Computed values

TlBiS2 in R-3m, external pressure of 0.5 GPa; SCAN; average volume per atom: 26.7 Å^3/atom [lab value: TlBiS2 (R-3m) at ambient pressure: volume 26.59 Å³/atom (295 K, diffraction)]
Cs4Sr4AsPBi2 in I4mm; GGA-PBEsol; average volume per atom: 43.3 Å^3/atom